wurtzite GaN (P63mc); Tersoff (force field); volume 11 Å³ per atom [measured: volume 11.52 Å³/atom (diffraction)]
HfSnSi<sub>2</sub>O<sub>8</sub> (I-4m2, no. 119), under biaxial strain of -1% in the (110) plane; PBEsol; strain normal to the (110) plane 1.208 %